compound	symmetry	system	functional	remark	result	experimental value
CaB2Se4	I4/m	on the lattice of CaB2S4	HSE06	-	CBM effective mass 0.67 m₀	-
hafnium cadmium carbide Hf2CdC	No. 63	-	PBEsol	-	average volume per atom 16.6 A^3/atom	-
WAu4	I4/m	-	HSE06	-	lowest q = 0 optical phonon frequency ν_opt (minus sign if imaginary) 79.06 cm⁻¹	-
barium iridium oxide Ba3IrO6	No. 12	-1.2% (010) biaxial strain	HSE06	-	longest Ir–neighbour distance in the first coordination sphere 1.935 Å; out-of-plane strain normal to (010) 1.239 %	-
Sc5Co4In	P4/mmm	-	r2SCAN	doubtful	net magnetic moment μ 0.16 Bohr magnetons per atom	-
Ca6SnSiO2	No. 123	-	SOGGA11	-	mh* (harmonic average over directions) 0.112 m₀; arithmetic mean of the Voigt and Reuss shear moduli 41.00 GPa; Young's modulus E in the Hill approximation 94.96 GPa; c11 106.0 GPa; c12 11.77 GPa	-
MnNi7	P-6m2	-	PBEsol	-	R at 589 nm 64.87 %; refractive index at 589 nm 2.691; optical extinction coefficient at a wavelength of 589 nm 4.125; refractive index at 193 nm 1.235; optical extinction coefficient at a wavelength of 193 nm 1.936	-
RhPdO2 delafossite	-	uniaxial strain ∥ [0001]: -2.4%, transverse dimensions constant	HSE06	-	calculated band gap Eg 0.00 eV	unstrained RhPdO2 (R-3m): band gap 0 eV (metallic, no gap)
Rb2LaSbTe3S	No. 6	-	PBEsol	-	average volume per atom 35.9 A^3/atom	-
HfTi2SiO8	No. 71	-	PBEsol	-	average volume per atom 10.3 A^3/atom	-
BaCdSeTe	No. 160	-	r2SCAN	-	CBM effective mass 0.16 m₀	-
InGa7Te2Se6	P3m1	at 4 GPa	BEEF-vdW	doubtful: the gap is so narrow that the bands may be crossed or inverted	calculated band gap Eg 0.02 eV	-
potassium barium antimonide KBaSb	No. 216	-	PET-MAD-S 1.6+D3(BJ) (machine-learned potential)	-	polycrystalline longitudinal elastic wave velocity vl 3.134 km s⁻¹; S-wave velocity of the polycrystalline material 1.749 km s⁻¹; Debye characteristic temperature from elastic data 162.4 K	-
HoFe3Zn2	P6/mmm	-	r2SCAN	-	S-wave velocity of the polycrystalline material 2.479 km s⁻¹; Debye characteristic temperature from elastic data 331.0 K	-
nickel palladium germanide Ni2Pd4Ge3	No. 38	+1% (001) biaxial strain	r2SCAN	-	average DOS within approximately ±0.2 eV of the Fermi level 0.298 states/eV per atom	-
Hf4N	Cmce	at 7.5 GPa	PBEsol	-	average volume per atom 17.1 A^3/atom	-